First-principles data

Compound & Symmetry & Case & Method & Remark & Result & measured \\
\hline
zinc-blende BAs & - & uniaxial strain ε = -1.5% along [001] & HSE06 & - & computed minimum direct band gap 3.929 eV; energy difference ΔE with respect to the unstrained lattice 2.561 meV per atom; longitudinal stress in uniaxial tension (+) or compression (−) -4.004 GPa & unstrained BAs (zinc blende, F-43m): smallest direct gap 4.12 eV (300 K, spectroscopic ellipsometry) \\
rhombohedral PtNi$_{3}$O$_{6}$ & R3 & (0001)-plane biaxial strain: +1% & LDA+U & - & computed minimum direct band gap 0.472 eV & - \\
CdBeZn2S4 & P3m1 & on the lattice of MgBeZn2S4 & LC-ωPBE & - & computed minimum direct band gap 8.197 eV & - \\
chalcopyrite CuGaTe2 & I-42d & +3% uniaxial strain along [100] & HISS+SOC & - & computed minimum direct band gap 1.479 eV; energy difference ΔE with respect to the unstrained lattice 3.968 meV per atom; longitudinal stress in uniaxial tension (+) or compression (−) 1.586 GPa & unstrained CuGaTe2 (chalcopyrite, I-42d): band gap 1.23 eV \\
monoclinic In$_{4}$BAs$_{3}$Sb$_{2}$ & Cm & - & HSE06 & - & computed minimum direct band gap 0.277 eV & - \\
tetragonal KAg$_{2}$PTe$_{4}$ & I$\bar{4}$2m & - & CAM-B3LYP+SOC & doubtful & computed minimum direct band gap 3.881 eV & - \\
cesium potassium iodide (CsK$_{2}$I$_{3}$) & P-3m1 & on the lattice of RbK2I3 & HSE06 & - & computed minimum direct band gap 4.940 eV & - \\
Cs2SF4Cl2 & I4/m & - & HSE06 & - & computed minimum direct band gap 3.064 eV & - \\